Computed values

PBE0 predicts that a substitutional nitrogen impurity at the oxygen site (NO) (next to 3 Mg and 3 Zn) in ordered Mg0.25Zn0.75O in No. 11 (1 in every 16 substituted) has a computed width of the largest electronic gap close to E_F of 1.785 eV, a computed gap between the highest occupied and lowest unoccupied levels of 0.000 eV, a total magnetic moment per cell of 1 μ_B and a largest single-site spin moment (m_max) of 0.588 μ_B. Experiment gives Mg0.25Zn0.75O (alloy, P63mc) a band gap of 3.83 eV (film, optical absorption). DD-r2SCANH gives neutral selenium on the sulfur site (SeS) in ordered Rb2S0.5Se0.5 in No. 166 (24 atoms per supercell) a computed width of the largest electronic gap close to E_F of 4.050 eV and a computed gap between the highest occupied and lowest unoccupied levels of 4.050 eV. HISS gives a neutral missing cesium atom (VCs) in BiCsNb2O7 in No. 26 (44 atoms per supercell) a computed width of the largest electronic gap close to E_F of 3.671 eV, a computed gap between the highest occupied and lowest unoccupied levels of 0.917 eV, a total magnetic moment per cell of 1 μ_B and a largest single-site spin moment (m_max) of 0.276 μ_B. hybrid DFT (HSE06) predicts that half-Heusler ZrIrAs in F-43m has a computed width of the largest electronic gap close to E_F of 1.077 eV and a computed gap between the highest occupied and lowest unoccupied levels of 1.077 eV. GW (G₀W₀@r2SCAN) predicts that a substitutional cesium impurity at the rubidium site (CsRb) in Br6Rb2Zr in No. 87 (1 in every 8 substituted) has a computed width of the largest electronic gap close to E_F of 5.057 eV and a computed gap between the highest occupied and lowest unoccupied levels of 5.057 eV. hybrid DFT (HSE06) predicts that a substitutional lead impurity at the zirconium site (PbZr) in c-N4Zr3 (1 in every 12 substituted) has a computed width of the largest electronic gap close to E_F of 1.454 eV and a computed gap between the highest occupied and lowest unoccupied levels of 1.454 eV. Measurements on undoped N4Zr3 (cubic (c-N4Zr3), I-43d) find a band gap of 1.6 eV. hybrid DFT (HSE06) predicts that MgO6Pd3 in No. 65 has a computed width of the largest electronic gap close to E_F of 1.320 eV and a computed gap between the highest occupied and lowest unoccupied levels of 1.320 eV. HSE06+D3(BJ) predicts that a substitutional tin impurity at the hafnium site (SnHf) (site 2 of 3) in Hf3S7SeZr in No. 156 (1 in every 12 substituted) has a computed width of the largest electronic gap close to E_F of 0.422 eV and a computed gap between the highest occupied and lowest unoccupied levels of 0.422 eV. RS-DDH predicts that AsBiLi2Mg2 in No. 115 has a computed width of the largest electronic gap close to E_F of 1.008 eV and a computed gap between the highest occupied and lowest unoccupied levels of 1.008 eV. hybrid DFT (HSE06) predicts that ordered PbSe0.6Te0.4 in No. 71 has a computed width of the largest electronic gap close to E_F of 0.783 eV and a computed gap between the highest occupied and lowest unoccupied levels of 0.783 eV. hybrid DFT (HSE06) predicts that As substituting for P (8-fold site) in Sr2HgP2 in Cmc21 (1 in 12) has a computed width of the largest electronic gap close to E_F of 1.000 eV and a computed gap between the highest occupied and lowest unoccupied levels of 1.000 eV. DSH gives a substitutional iron impurity at the silicon site (FeSi) in La2O5Si in No. 14 (1 in every 4 substituted) a computed width of the largest electronic gap close to E_F of 3.517 eV, a computed gap between the highest occupied and lowest unoccupied levels of 3.517 eV, a total magnetic moment per cell of 4 μ_B and a largest single-site spin moment (m_max) of 3.684 μ_B. When La2O5Si (P21/c) is measured, the optical gap is 4.94 eV (undoped, indirect-allowed Tauc plot, diffuse reflectance).